Compound; Space group; Case; Method; Remark; Formation energy per atom [eV/atom]; experiment
In3Al2Sb5; #160; -; r2SCAN+D3(BJ)-ATM; doubtful: it includes the strain energy of another functional's geometry; -0.21; -
Ba10MgCd; #139; -; MACE-MPA-0 (machine-learned potential); -; -0.06; -
Ti3Mo3RhCu; #146; -; r2SCAN meta-GGA; -; -0.20; -
TaNiCo4; #216; -; DFT (PBEsol); -; -0.11; -
Ag3VTe4; #215; -; r2SCAN meta-GGA; -; -0.20; -
AgHg2AlSe4; #121; -; r2SCAN meta-GGA; -; -0.49; -
SrLaAg2Bi2; #164; -; DFT-LDA; doubtful: it includes the strain energy of another functional's geometry; -0.60; -
NaAgAlF6; #5; -; r2SCAN meta-GGA; -; -2.76; -
LaAg3Al2; #191; -; DFT (PBEsol); -; -0.30; -
Ti2GaSb3; P-4m2; -; r2SCAN meta-GGA; -; -0.42; -
Cs2La2ZnCdTe6; #38; -; r2SCAN meta-GGA; -; -1.39; -
CaRhAlSi2; #119; -; LAK; -; -0.64; -
Ca3LaFe4C4; #107; -; DFT (PBEsol); -; -0.21; -
La4RuIrAg2; #6; -; r2SCAN+rVV10; doubtful: it includes the strain energy of another functional's geometry; -0.45; -
MoIr2Cu; #123; -; DFT (PBEsol); -; -0.10; -
TaRuIrAl; #47; -; MACE-MPA-0 (machine-learned potential); -; -0.65; -
CdCu2SnTe3Se; #8; -; r2SCAN meta-GGA; -; -0.31; -
vacancy-ordered double perovskite Rb2WCl6; #225; -; DFT (PBEsol); -; -1.41; formation enthalpy = -1429 kJ/mol (single crystal, 298 K)
TaFeIrZn; #216; -; r2SCAN meta-GGA; -; -0.30; -
Ni3Au3Pd2; #21; -; r2SCAN+rVV10; -; 0.07; -
CdZnS2; #31; -; HSE06 hybrid DFT; -; -0.87; -
MoAlB4; #191; -; OFR2; -; -0.15; -
Nb3IrRu2; #123; -; vdW-DF2; -; -0.32; -
GaAl3As2Sb2; #156; -; DFT-LDA; -; -0.24; -
RbKNaTaSe4; #82; -; r2SCAN meta-GGA; -; -1.26; -
BaSrSTe; #160; -; PET-MAD-S 1.6 (machine-learned potential); -; -2.27; -
SrPbCl4; #166; 2 + 2 superlattice; PET-OMat-S (machine-learned potential); -; -2.01; -
GdSc4; I4/mmm; -; DFT (PBEsol); -; 0.04; -
Pd2In; #227; -; optB88-vdW; -; -0.18; Pd2In (Pnma): formation enthalpy = -181.2 kJ/mol (powder, 320 K, liquid-tin solution calorimetry)
CdInAsS; #160; -; vdW-DF2; -; -0.48; -
SrPb4SeS4; Imm2; -; r2SCAN+rVV10+SOC; -; -0.98; -
MgZrO3; R-3c; -; MACE-MPA-0+D3(BJ) (machine-learned potential); -; -3.18; -